Simulation summary

In the lab, Ca5Al2Sb6 (Pbam) shows a bulk modulus of 39.4 GPa (polycrystal, 300 K, ultrasonic sound velocities). r2SCAN+rVV10 predicts that orthorhombic Ca5Al2Sb6 (Pbam, no. 55) has a K0 of 45 GPa.